Computed values

With MACE-MPA-0 (machine-learned potential), we obtain for MnPt5 (Cmmm) (remark: without LO-TO splitting) an ω_max(Γ) of 199 1/cm. Calculations on hexagonal CeZnIn (P6_3/mmc) with rev-vdW-DF2 yield a density of states N(E) averaged over approximately EF ± 0.2 eV of 2.227 states/eV per atom, a spin polarization near EF of 54.71 % and a maximum local spin moment of 0.661 μ_B. With HSE06, we obtain for SrZnBiF (P4/nmm) (+0.5% biaxial strain in the (001) plane) an atomic volume of 23.2 Å^3/atom. Calculations on trigonal Mg2Pb2SSe3 (P3m1) with MACE-MPA-0 (machine-learned potential) yield a formation energy of -0.83 eV/atom. With rVV10, we obtain for triclinic C14H22Cl2Cu2N4O2 (P-1) (at 2 GPa) a calculated band gap of 0.84 eV. With r2SCAN, we obtain for cubic IrGe (F-43m) a density of states N(E) averaged over approximately EF ± 0.2 eV of 0.393 states/eV per atom, a mean Fermi velocity ⟨vF⟩ of 8.319 10⁵ m/s, a Hill shear modulus of 14.26 GPa, an E_VRH of 41.35 GPa, a relative energy vs. the Pnma polymorph of 485.3 meV per atom and a Poisson's ratio (Voigt–Reuss–Hill average) of 0.450. With SCAN+rVV10, we obtain for triclinic C10H24Cu2N4O8 (P-1) (at 0.5 GPa) (remark: not the ground state; doubtful) a hole conductivity effective mass (directional harmonic mean) of 3.075 m0. Calculations on triclinic Cs2NaLi2Br5 (P-1) with CAM-B3LYP yield a calculated band gap of 8.40 eV. Calculations on Ti2MoNi (P4/mmm) (on the lattice of Ti2MoPd) with HSE06 yield a bulk modulus B of 128 GPa. With r2SCAN, we obtain for tetragonal WRu2Ni3Al4 (P4mm) a unit-cell edge length a of 2.930 Å, a cell parameter along the c axis of 14.79 Å, a crystal density of 8.761 g/cm³, a mean distance to the closest neighbouring atom of 2.521 Å, a shortest Ni–X distance (X in the first shell) of 2.469 Å and a d_max from Ni to its first coordination shell of 2.930 Å. With vdW-DF2, we obtain for TaMoCN (P3m1) (P3m1 order with 6% unlike pairs) (remark: doubtful: it includes the strain energy of another functional's geometry) a relative energy vs. the P3m1 ordering with 12% heteroatomic pairs of 8.888 meV per atom. With PBEsol, we obtain for Al2SSe2 (Cc) (on the lattice of Ga2SSe2) a ΘD (elastic) of 291.9 K. When MgGeO3 (R-3) is measured, the volume is 9.67 Å³/atom (diffraction). With HSE06, we obtain for magnesium metagermanate ilmenite (R-3 order with 25% unlike pairs) an atomic volume of 9.7 Å^3/atom. Calculations on Be2GeSiSb4 (I-4) with TASK yield a hole conductivity effective mass (directional harmonic mean) of 0.155 m0. When unstrained Bi2Te3 (R-3m) is measured, the hole mass is 0.2 m_e (300 K). Calculations on rhombohedral bismuth(III) telluride (R-3m) (+0.8% uniaxial strain along [0001]) with r2SCAN+D3(BJ) yield a hole conductivity effective mass (directional harmonic mean) of 0.187 m0. Calculations on tetragonal V2Pd3 (I4/mmm) (+3% uniaxial strain along [110], other dimensions held) with r2SCAN yield a mean distance to the closest neighbouring atom of 2.658 Å, a shortest Pd–X distance (X in the first shell) of 2.642 Å and a d_max from Pd to its first coordination shell of 2.922 Å.